DFT results

Q: What does rev-vdW-DF2 give for InS (indium monosulfide) (space group No. 166) (remark: without LO-TO splitting)?
A: The highest-frequency Γ mode without LO–TO splitting is 285 cm^-1.
Experiment gives InS (Pnnm) a highest zone-centre phonon of 317.6 cm⁻¹ (single crystal, 300 K, Raman scattering).

Q: What does HSE12 give for Ta2MnRu (space group No. 225) (remark: without LO-TO splitting)?
A: The highest-frequency Γ mode without LO–TO splitting is 283 cm^-1.

Q: What does LDA give for MgTi3C (space group No. 221) (remark: without LO-TO splitting)?
A: The highest-frequency Γ mode without LO–TO splitting is 672 cm^-1.

Q: What does PBEsol give for Sc4SnC2Sb (space group No. 187) (remark: without LO-TO splitting)?
A: The highest-frequency Γ mode without LO–TO splitting is 553 cm^-1.

Q: What does MACE-MPA-0 (machine-learned potential) give for In2Al4P3Sb3 (space group No. 156) (-3% biaxial strain in the (11-20) plane, other dimensions held) (remark: without LO-TO splitting)?
A: The highest-frequency Γ mode without LO–TO splitting is 445 cm^-1.

Task: estimate the r2SCAN+rVV10 result for ZrVSe2Te2 (space group No. 10) (on the lattice of ZrHfSe2Te2) (remark: without LO-TO splitting).
Answer: highest-frequency Γ mode without LO–TO splitting 229 cm^-1

Q: What does PET-MAD-S 1.6 (machine-learned potential) give for Zr3InB (space group No. 221) (remark: without LO-TO splitting)?
A: The highest-frequency Γ mode without LO–TO splitting is 530 cm^-1.

Task: estimate the r2SCAN result for ordered Ge0.25Si0.75C (space group No. 115) (-1.5% uniaxial strain along [001]) (remark: without LO-TO splitting).
Answer: highest-frequency Γ mode without LO–TO splitting 912 cm^-1

Task: estimate the PBEsol result for Sc2AlN3 (space group No. 12) (remark: without LO-TO splitting).
Answer: highest-frequency Γ mode without LO–TO splitting 737 cm^-1

Task: estimate the HSE06 result for chalcostibite copper antimony disulfide (-2.4% biaxial strain in the (001) plane) (remark: without LO-TO splitting).
Answer: highest-frequency Γ mode without LO–TO splitting 359 cm^-1
When CuSbS2 (chalcostibite, Pnma) is measured, the highest zone-centre phonon is 335 cm⁻¹ (film, Raman).

Q: What does rVV10 give for VInSbF6 (space group No. 143) (+2% biaxial strain in the (0001) plane, other dimensions held) (remark: without LO-TO splitting)?
A: The highest-frequency Γ mode without LO–TO splitting is 391 cm^-1.

Task: estimate the CHGNet 0.3.0 (machine-learned potential) result for Al2In2PAs3 (space group C2/m) (remark: without LO-TO splitting).
Answer: highest-frequency Γ mode without LO–TO splitting 336 cm^-1

Task: estimate the PBEsol result for CaScAu2Ga2 (space group No. 164) (on the lattice of SrScAu2Ga2) (remark: without LO-TO splitting).
Answer: highest-frequency Γ mode without LO–TO splitting 211 cm^-1

Q: What does PBEsol give for CaMg5Se6 (space group C2/m) (remark: without LO-TO splitting)?
A: The highest-frequency Γ mode without LO–TO splitting is 314 cm^-1.

Q: What does HSE06 give for Ag2ZnSiO4 (space group No. 7) (+1% uniaxial strain along [001], other dimensions held) (remark: without LO-TO splitting)?
A: The highest-frequency Γ mode without LO–TO splitting is 924 cm^-1.

Q: What does r2SCAN give for Mg2BeN2 (space group No. 139) (remark: without LO-TO splitting)?
A: The highest-frequency Γ mode without LO–TO splitting is 1290 cm^-1.

Q: What does Stillinger-Weber (force field) give for ordered Hg0.4Zn0.6S0.2Te0.8 (space group No. 160) (remark: without LO-TO splitting)?
A: The highest-frequency Γ mode without LO–TO splitting is 390 cm^-1.

Task: estimate the PBEsol result for Ga5AlP2As4 (space group No. 146) (remark: without LO-TO splitting).
Answer: highest-frequency Γ mode without LO–TO splitting 404 cm^-1

Task: estimate the WC result for HfN (hafnium mononitride) (space group No. 189) (remark: without LO-TO splitting).
Answer: highest-frequency Γ mode without LO–TO splitting 721 cm^-1

Task: estimate the r2SCAN result for BaAlSiF (space group No. 129) (remark: without LO-TO splitting).
Answer: highest-frequency Γ mode without LO–TO splitting 395 cm^-1

Task: estimate the PBEsol result for ordered Mg0.5Cd0.5Se0.5S0.5 (space group No. 109) (remark: without LO-TO splitting).
Answer: highest-frequency Γ mode without LO–TO splitting 266 cm^-1

Task: estimate the PET-OMat-S+D3(BJ) (machine-learned potential) result for In3AlP3Sb (space group Pmm2) (+3% biaxial strain in the (100) plane, other dimensions held) (remark: without LO-TO splitting).
Answer: highest-frequency Γ mode without LO–TO splitting 357 cm^-1

Q: What does HSE06 give for ThTeF2 (space group No. 59) (remark: without LO-TO splitting)?
A: The highest-frequency Γ mode without LO–TO splitting is 384 cm^-1.

Q: What does SevenNet-l3i5+D3(BJ) (machine-learned potential) give for Rb2CaZnF6 (space group No. 225) (remark: without LO-TO splitting)?
A: The highest-frequency Γ mode without LO–TO splitting is 490 cm^-1.